Computed values

| compound | symmetry | case | theory | remark | result | measured |
|---|---|---|---|---|---|---|
| L12 NbRu3 | Pm-3m | - | HSE06 | - | density of electronic states g(E) within roughly 0.2 eV on either side of the Fermi level 0.882 states/eV per atom; average Fermi velocity 6.089 10⁵ m/s | - |
| MgTe | R-3m | (0001) biaxial strain, ε∥ = +1%, ε⊥ = 0 | HSE06+D3(BJ) | - | lowest optical phonon frequency at Γ (imaginary shown as negative) 63.54 1/cm | - |
| SnSi2Ge3 | P3m1 | -1.5% biaxial strain in the (0001) plane, other dimensions held | AM05 | - | density of electronic states g(E) within roughly 0.2 eV on either side of the Fermi level 0.108 states/eV per atom; strain energy per atom 5.702 meV atom⁻¹; avg. in-plane stress (+ = tension) -2.585 GPa | - |
| B3N2P | R32 | - | rev-vdW-DF2 | doubtful | CBM effective mass 0.97 mₑ | - |
| wurtzite BP | - | +0.5% (10-10) biaxial strain | r2SCAN | - | mean atomic volume 12 Å3/atom | unstrained BP (F-43m): volume 11.77 Å³/atom (diffraction) |
| BaSr3Ni4Si4 | I4mm | +2.25% biaxial strain in the (100) plane | rev-vdW-DF2 | - | mean atomic volume 24 Å3/atom | - |
| NbRuAs | F-43m | - | r2SCANh | - | computed lowest direct band-gap energy E_dir 2.544 eV | - |
| Ti2Pb | Cmcm | - | AM05 | - | density of electronic states g(E) within roughly 0.4 eV on either side of the Fermi level 1.077 states/eV per atom | - |
| GaAl5P6 | P-4m2 | at 4 gigapascals | GW (G0W0@HSE06) | - | computed lowest direct band-gap energy E_dir 2.404 eV | - |
| Cu2CdGeSeTe3 | Cm | +0.75% (001) biaxial strain | HSE03+SOC | - | computed Eg 0.3 eV | - |
| Ti2TaW3 | Cmmm | - | r2SCAN | - | crystal density 14.14 g/cm^3; average distance from each atom to its closest neighbor 2.734 Å; a 4.508 Å; lattice parameter b 13.52 Å; lattice parameter c 3.193 Å; average nearest-neighbor distance at the 8-coordinate W site 2.762 Å | - |
| scheelite LuNbO4 | I41/a | - | PBEsol | doubtful: the cell is unstable against strain in DFT | elastic stiffness constant C11 281.9 GPa; elastic stiffness constant C12 130.9 GPa; elastic stiffness constant C13 73.06 GPa; elastic stiffness constant C33 229.7 GPa; elastic stiffness constant C44 32.99 GPa | - |
| WMo | Fd-3m | - | EAM (force field) | - | ΔE relative to Cmmm 2.75 meV atom⁻¹ | - |
| MnGaSi | I4/mmm | - | r2SCAN | - | computed Eg 0.0 eV | - |
| BaSr3Si8 | R32 | - | PET-OMAD-S (machine-learned potential) | - | polycrystalline shear wave velocity 2.907 km/s; elastic Debye temperature θD 337.1 K | - |
| Fr2ZnF4 | I4/mmm | - | PET-MAD-S 1.6 (machine-learned potential) | without LO-TO splitting | maximum zone-center phonon frequency (no LO-TO splitting) 409 1/cm | - |
| GdYIr3Ga | R3m | - | r2SCAN | - | polycrystalline shear wave velocity 2.165 km/s; elastic Debye temperature θD 276.2 K | - |
| Ti3Fe2Ga3 | P-62m | - | PBEsol+DMFT | - | maximum PM-phase persistent d-shell moment 0.265 Bohr magnetons; largest instantaneous d-electron local moment 1.747 Bohr magnetons; m*/m_band 1.253 | - |
| MgZn2O3 | I4/mmm | at 3 GPa | r2SCAN | - | orientation-averaged phonon thermal conductivity at 300 K 17.44 W/m-K; in-plane (⊥ c) lattice thermal conductivity at 300 K 19.07 W/m-K; κl,avg (300 K, no isotope scattering) 17.76 W/m-K | - |
| NiCuIn | Imma | - | HSE06 | - | computed Eg 0.0 eV | - |
| C49 TiSi2 | - | - | vdW-DF-cx | - | mean atomic volume 14 Å3/atom | TiSi2 (Fddd): volume 14.14 Å³/atom (diffraction) |
| FePtNi10 | C2/m | uniaxially strained by -0.8% along [010] | SevenNet-0 (machine-learned potential) | - | lowest optical phonon frequency at Γ (imaginary shown as negative) 90.88 1/cm | - |
| GeSn | Pmma | in the unit cell of SiSn | PBEsol | - | computed Eg 0.0 eV | - |
| Au2HgGeS2Te2 | Fmm2 | - | MACE-MPA-0 (machine-learned potential) | without LO-TO splitting | maximum zone-center phonon frequency (no LO-TO splitting) 283 1/cm | - |